We ran SG4 on Zn2Si2Bi3P (P1) and found that its volume is 26.6 Å³ per atom.
When a sheet of Hf2S3Se (Pm) (2 layers) is calculated with HSE06+D3 (remark: doubtful), the E_vac − E_CBM is 4.93 eV.
We ran r2SCAN+rVV10 on a neutral O monovacancy in Ba2SnTiO6 (Fm-3m) (supercell of 40 atoms) and found that its theoretical widest band gap in the vicinity of the Fermi level is 1.899 eV and its theoretical highest occupied to lowest unoccupied eigenvalue gap is 1.899 eV.
When a free-standing 2D crystal of LaBr2 (R3m) (layer count 1) is calculated with r2SCAN+D3(BJ), the density of electronic states g(E) within roughly 0.2 eV on either side of the Fermi level is 1.472 states/eV per atom.
We ran DFT-LDA on V substituting for Ti (next to 3 C) in Ti4Ga2CN (P-3m1) (1 in 16) and found that its density of electronic states g(E) within roughly 0.4 eV on either side of the Fermi level is 0.413 states/eV per atom.
We ran HSE06 hybrid DFT on CsLiMoO4 (P6_3) and found that its theoretical electronic band gap is 6.24 eV. Measurements on CsLiMoO4 (F-43m) find an optical gap of 4.2 eV (single crystal, optical absorption edge).
We ran r2SCAN meta-GGA on B on the C site (site 6 of 7) in Hf3Ta4C7 (Cm) (substitution level 1/21) and found that its density of electronic states g(E) within roughly 0.4 eV on either side of the Fermi level is 0.238 states/eV per atom.
We ran DFT (PBEsol) on Zr4Zn2In5 (P2/m) and found that its density of electronic states g(E) within roughly 0.4 eV on either side of the Fermi level is 0.470 states/eV per atom, its Voigt–Reuss–Hill shear modulus is 58.45 GPa, its VRH-averaged elastic modulus E is 147.0 GPa and its ν_VRH is 0.258.
We ran HISS on the (10-10) surface of La2Rh3Ge (P63/mmc) (4.9 Å film) (remark: doubtful: it includes the strain energy of another functional's geometry) and found that its E_surf is 1.28 J/m².
We ran HSE06 hybrid DFT on the (110) surface of LiPF6 (Fm-3m) (12.9 Å film) and found that its theoretical electronic band gap is 9.44 eV.
When Pd3Cu3Sn2 (Pmm2) is calculated with r2SCAN+SOC, the density of electronic states g(E) within roughly 0.4 eV on either side of the Fermi level is 0.346 states/eV per atom.
We ran DD-RSH-CAM+SOC on K2Pb2Ge2O7 (P-3) and found that its theoretical widest band gap in the vicinity of the Fermi level is 5.219 eV and its theoretical highest occupied to lowest unoccupied eigenvalue gap is 5.219 eV.
We ran DFT-LDA on Bi on the Sn site in La3Y2Sn3 (P6_3/mcm) (substitution level 1/12) (remark: doubtful: it includes the strain energy of another functional's geometry) and found that its substitution energy E_sub is -0.39 eV.
When a neutral Sc monovacancy in ScV3B8 (P6/mmm) (supercell size: 48 atoms, reference: pure elements) is calculated with SCAN+rVV10 (remark: doubtful: it includes the strain energy of another functional's geometry), the ΔEf is 4.46 eV.
We ran DFT (PBEsol) on a neutral Pb-on-Se antisite in PbSn2S2Se (P21) (24-atom cell) and found that its mean radial displacement of the defect's first coordination shell (positive outward) is 0.060 Å and its largest atomic shift in the host crystal is 0.153 Å.
We ran PET-OMat-S (machine-learned potential) on a (100)-oriented surface of orthorhombic RuB2 (5.7 Å slab) and found that its E_surf is 2.34 J/m².